According to r²SCAN-L, hcp nickel has an atomic volume of 10.7 A^3/atom. Measurements on Ni (Fm-3m) find a volume of 10.94 Å³/atom (293 K, diffraction).

At the LAK level, Pb5S2SeTe2 [I4mm, no. 107] shows an atomic volume of 33.5 A^3/atom.

At the DFT-HSE06 level, Al2SSe2 [I4_1md, no. 109] (-2.4% [110] uniaxial strain) shows an atomic volume of 27.3 A^3/atom.

At the DFT-PBEsol level, Sb2PBi [I-42d] shows an atomic volume of 25.6 A^3/atom.

According to MACE-MPA-0 (machine-learned potential), V5Ga4 [I4/mmm] (+1.5% biaxial strain in the (001) plane) has an atomic volume of 14.3 A^3/atom.

At the DFT-r2SCAN level, LaY2ScP4 [Imma, no. 74] (ε_biax = -2.25% in the (001) plane) shows an atomic volume of 22.6 A^3/atom.

At the PET-OMat-S (machine-learned potential) level, TaVIr10 [Imm2] shows an atomic volume of 14.6 A^3/atom.

According to CHGNet 0.3.0+D3(BJ) (machine-learned potential), selenium(IV) oxide [Pmc2_1, no. 26] (ε_biax = -2% in the (010) plane) (remark: doubtful: it relaxed to a cell whose proportions differ from the given one's by over 8%) has an atomic volume of 13.2 A^3/atom. As measured, unstrained SeO2 (P42/mbc) has a volume of 14.75 Å³/atom (286 K, diffraction).

At the DFT-PBEsol level, BaV4O6 [P4/mmm] shows an atomic volume of 10.7 A^3/atom.

According to DFT-r2SCAN, CuAu-ordered copper indium sulfide has an atomic volume of 21.2 A^3/atom. Experiment gives CuInS2 (I-42d) a volume of 21.20 Å³/atom (diffraction).

At the PET-OMat-S (machine-learned potential) level, RbFeCl3 [Pm-3m, no. 221] shows an atomic volume of 25.0 A^3/atom.

At the DFT-PBEsol level, NaVS2 [R3m] (-2% uniaxial strain along [11-20]) (remark: not the ground state) shows an atomic volume of 17.6 A^3/atom. Measurements on unstrained NaVS2 (R3m) find a volume of 16.98 Å³/atom (diffraction).